Simulation summary

- powellite (calcium molybdate), (001)-plane biaxial strain: -2%: LDA calculated minimum direct energy gap 3.152 eV [experiment: unstrained CaMoO4 (I41/a): band gap 4.76 eV (single crystal, optical absorption edge)]
- AuNiO2 (P63/mmc): PBEsol (remark: without LO-TO splitting) highest-frequency Γ mode without LO–TO splitting 601 cm⁻¹
- Al3WHf2 (R-3m): HISS volume 17.4 Å^3/atom
- Ni3PdZn4As4 (P-43m): PBEsol aggregate compressional wave velocity VP 4.649 km/s, aggregate shear-wave velocity VS 1.996 km/s, Debye temperature from elastic constants 270.9 K
- GaPd3Mg2 (P-3m1): OFR2 volume 14.9 Å^3/atom
- In4GaAlAs6 (P3m1): optB88-vdW formation enthalpy -0.29 eV atom⁻¹
- CaFe2O4-type strontium indate, (001)-plane biaxial strain: +0.8%: r2SCAN+D3(BJ) mean clamped-ion dielectric constant 4.204, directionally averaged long-wavelength refractive index 2.050
- BaS3 (barium trisulfide) (C2/m): PET-OMat-S (machine-learned potential) volume 25.5 Å^3/atom [experiment: BaS3 (P21212): volume 24.16 Å³/atom (diffraction)]
- ordered Ge0.75Si0.25 (Pmma): PBEsol (remark: without LO-TO splitting) highest-frequency Γ mode without LO–TO splitting 394 cm⁻¹
- Ba2MgTe2Cl2 (I4/mmm): TASK calculated minimum direct energy gap 3.448 eV
- InAl5As6 (P-31m): SCAN calculated electronic band gap 0.00 eV
- TlSr2RbI6 (R3): PET-OMAD-S+D3(BJ) (machine-learned potential) C44 7.01 GPa, maximum zone-centre vibrational frequency of the computational cell 137.5 cm⁻¹, Poisson's ratio from the Hill-averaged bulk and shear moduli 0.402, aggregate compressional wave velocity VP 2.174 km/s, aggregate shear-wave velocity VS 0.879 km/s, Debye temperature from elastic constants 83.89 K
- Li2PdGa (F-43m): optB88-vdW volume 14.3 Å^3/atom
- PF3 (phosphorus trifluoride) (Ama2): BEEF-vdW (remark: without LO-TO splitting) highest-frequency Γ mode without LO–TO splitting 789 cm⁻¹
- tetragonal yttrium niobate (I41/a), (001)-plane biaxial strain: +0.8%: HSE06 calculated electronic band gap 5.43 eV [experiment: unstrained YNbO4 (C2/c): optical gap 4.1 eV (absorbance spectrum)]
- ordered Zr1.5Ti0.5BiP (P3m1): r²SCAN (remark: without LO-TO splitting) highest-frequency Γ mode without LO–TO splitting 376 cm⁻¹